Task: estimate the DFT (PBE) result for ZnMgO$_2$ [P$\bar{6}$m2, #187].
Answer: V/N 11.6 Å³ per atom

Q: What does DFT (PBEsol) give for a (110)-oriented Heusler SnRh$_2$Mn surface (4.4 Å thick film)?
A: The density of electronic states g(E) within roughly 0.2 eV on either side of the Fermi level is 0.749 states/eV per atom, the spin polarisation of the electronic states near the Fermi level is 28.36 % and the maximum atom-resolved spin moment is 3.687 Bohr magnetons.

Q: What does DFT (PBE) give for a (010)-oriented FeSb$_2$ surface [Pnnm, #58] (9.8 Å thick film)?
A: The surface energy γ is 0.89 J/m².

Task: estimate the DFT (PBE) result for an isolated sheet of graphite (C) [P6$_3$/mmc, #194] (1-layer).
Answer: work function 4.26 eV
Experimentally, C (graphene, P63/mmc) has a work function of 4.46 eV (monolayer, threshold X-PEEM).

Task: estimate the TPSS result for an isolated sheet of Sn$_2$SSe$_3$ [Cm, #8] (layer count 2) (remark: doubtful).
Answer: m$_e$* 0.32 m_0

Task: estimate the r2SCAN meta-GGA result for the V$_\text{Sr}^{0}$ defect in AlSrGe [P$\bar{6}$m2, #187] (supercell size: 24 atoms).
Answer: average outward breathing displacement of the defect's nearest neighbours -0.155 Å and maximum atomic displacement in the host lattice 0.509 Å

Q: What does DFT (PBEsol) give for a (110)-oriented MgTi surface [Pm$\bar{3}$m, #221] (7.1 Å thick film)?
A: The avg. NN distance r$_{NN}$ is 2.791 Å, the slab thickness between the outermost nuclei is 5.135 Å and the minimum nearest-neighbour distance is 2.678 Å.

Task: estimate the DFT (PBEsol) result for a (110)-oriented rock-salt BaO surface [Fm$\bar{3}$m, #225] (5.9 Å thick film).
Answer: surface energy γ 1.04 J/m²